{"compound": "cubic TcSrO3", "system": "j: 0.2, double counting: following, kelvin: 600", "method": "PBEsol+DMFT at 600 K with J = 0.2 eV, paramagnetic", "Eg (DMFT, paramagnetic) [eV]": 0.0, "effective mass enhancement from dynamical mean-field theory": 1.5, "DMFT electronic specific heat coefficient per formula unit [mJ/(mol K²)]": 12.9, "largest long-time local moment (z component, paramagnetic DMFT) [μ_B]": 0.6, "largest DMFT instantaneous on-site magnetic moment (z component) [μ_B]": 1.68}
{"compound": "LiTbNiSb2", "space_group": "P4/nmm", "method": "DFT-r2SCAN", "ρ_calc [g cm⁻³]": 7.34, "energy relative to competing phases [meV per atom]": 119, "electronic DOS g(EF) [per eV per atom]": 0.24}
{"compound": "PbCs2Se2", "space_group": "C2/c", "method": "DFT-PBE", "net magnetization [μ_B/atom]": 0.0}
{"compound": "HfMn2", "space_group": "P63/mmc", "system": "no spin", "method": "DFT-r2SCAN", "volume [Å3/atom]": 14, "expt.": "HfMn2 (P63/mmc): volume 14.79 Å³/atom (diffraction)"}
{"compound": "CaMg3Se4", "space_group": "P3m1", "method": "DFT-HSE06", "calculated bandgap energy [eV]": 1.8}
{"compound": "Au2BaSe2", "space_group": "C2", "method": "r2SCAN+rVV10", "ρ_calc [g cm⁻³]": 8.05, "E_coh [eV/atom]": 3.97}
{"compound": "Hg7O6Cl2", "space_group": "P-1", "method": "r2SCAN+D4", "volume [Å3/atom]": 19}
{"compound": "Fe2RbS3", "space_group": "Cmcm", "method": "DFT-r2SCAN", "formation energy per atom [eV/atom]": -0.9}
{"compound": "Hg4MgTe5", "space_group": "I-4m2", "method": "DFT-HSE06", "net magnetization [μ_B/atom]": 0.0}
{"compound": "K2CuAlP2", "space_group": "Ibam", "method": "DFT-PBE", "volume [Å3/atom]": 22}
{"compound": "TaLi2N2", "space_group": "P-3m1", "method": "DFT-r2SCAN", "bulk modulus [GPa]": 150}
{"compound": "Mn19PbO20", "space_group": "I4/m", "method": "r2SCAN+U", "volume [Å3/atom]": 11}